Compound, Symmetry, Case, Functional, Result, measured
GeAs2S2Te2, I-4m2, -, PBE, cell parameter a 5.664 Å; unit-cell parameter c 10.44 Å; density ρ 5.371 g cm⁻³; ⟨d_NN⟩ 2.699 Å, -
W2Se3S, -, nanosheet, PBE, cell parameter a 3.287 Å; unit cell dimension b 5.689 Å; ⟨d_NN⟩ 2.483 Å; thickness d from the bottommost to the topmost atom 3.414 Å, -
Co4NbTa, R-3m, no spin, PBEsol, cell parameter a 4.703 Å; unit-cell parameter c 23.05 Å; density ρ 11.50 g cm⁻³; ⟨d_NN⟩ 2.485 Å, -
Ga2AsSb, R3m, +1.5% uniaxial strain along [0001], r2SCAN, cell parameter a 4.166 Å; unit-cell parameter c 41.56 Å; density ρ 5.360 g cm⁻³; ⟨d_NN⟩ 2.531 Å; shortest Sb–X distance (X in the first shell) 2.600 Å; d_max from Sb to its first coordination shell 2.681 Å, -
SiPBr, Ima2, +2% uniaxial strain along [001], PBE+D3(BJ), cell parameter a 5.756 Å; unit cell dimension b 4.819 Å; unit-cell parameter c 11.44 Å; density ρ 2.910 g cm⁻³; ⟨d_NN⟩ 2.266 Å; shortest P–X distance (X in the first shell) 2.155 Å, -
Ga2InSb3, P3m1, at 1.5 GPa, PBEsol, cell parameter a 4.373 Å; unit-cell parameter c 10.76 Å; density ρ 5.775 g cm⁻³; ⟨d_NN⟩ 2.649 Å, -
TiCs2Ge3O9, P63/m, +0.75% biaxial strain in the (0001) plane, PBE, cell parameter a 7.373 Å; unit-cell parameter c 10.51 Å; density ρ 4.535 g cm⁻³; ⟨d_NN⟩ 1.966 Å; shortest O–X distance (X in the first shell) 1.743 Å; d_max from O to its first coordination shell 1.825 Å, "unstrained TiCs2Ge3O9 (P63/m): a = 7.191, c = 10.36 Å (diffraction)"
Nb2O5, Pmmn, +1.2% biaxial strain in the (001) plane, PBE, cell parameter a 3.886 Å; unit cell dimension b 13.16 Å; unit-cell parameter c 3.982 Å; density ρ 4.334 g cm⁻³; ⟨d_NN⟩ 1.876 Å; shortest O–X distance (X in the first shell) 1.791 Å, unstrained Nb2O5 (phase not stated): density 4.55 g/cm³
SnSiO4, P2, -0.75% uniaxial strain along [010], PBEsol, cell parameter a 5.755 Å; unit cell dimension b 4.948 Å; unit-cell parameter c 9.334 Å; density ρ 3.953 g cm⁻³; ⟨d_NN⟩ 1.716 Å; shortest Sn–X distance (X in the first shell) 1.930 Å, -
Pb2SSe, R-3m, at 2 GPa, PBE, cell parameter a 4.267 Å; unit-cell parameter c 20.90 Å; density ρ 7.942 g cm⁻³; ⟨d_NN⟩ 2.998 Å, -
VWS4, P-6m2, -, PBE+D3(BJ), cell parameter a 3.150 Å; unit-cell parameter c 11.86 Å; density ρ 5.919 g cm⁻³; ⟨d_NN⟩ 2.376 Å, -
NbZrHfN3, P-3m1, +1.5% biaxial strain in the (0001) plane, PBEsol, cell parameter a 3.215 Å; unit-cell parameter c 15.25 Å; density ρ 9.841 g cm⁻³; ⟨d_NN⟩ 2.234 Å; shortest N–X distance (X in the first shell) 2.217 Å; d_max from N to its first coordination shell 2.295 Å, -
rhombohedral BiFeO3, R3c, -0.5% biaxial strain in the (0001) plane, PBE, cell parameter a 5.590 Å; unit-cell parameter c 14.06 Å; density ρ 8.187 g cm⁻³; ⟨d_NN⟩ 2.024 Å; shortest Fe–X distance (X in the first shell) 1.951 Å; d_max from Fe to its first coordination shell 2.160 Å, "unstrained BiFeO3 (rhombohedral perovskite, R3c): a = 5.581, c = 13.876 Å (298 K); unstrained BiFeO3 (perovskite, R3c): density 8.331 g/cm³ (from unit-cell volume)"
VZr2HfN4, Pmm2, spins alternating (100) planes, PBE, cell parameter a 3.182 Å; unit cell dimension b 4.523 Å; unit-cell parameter c 6.325 Å; density ρ 8.535 g cm⁻³; ⟨d_NN⟩ 2.213 Å, -
SnCdNa2O4, I-4m2, at 3 GPa, PBEsol, cell parameter a 4.464 Å; unit-cell parameter c 9.625 Å; density ρ 5.905 g cm⁻³; ⟨d_NN⟩ 2.151 Å, -
Sr, Fm-3m, -, PBEsol, cell parameter a 5.925 Å; density ρ 2.798 g cm⁻³; ⟨d_NN⟩ 4.190 Å, "a = 6.087 Å (293 K), density 2.54 g/cm³ (given as specific gravity)"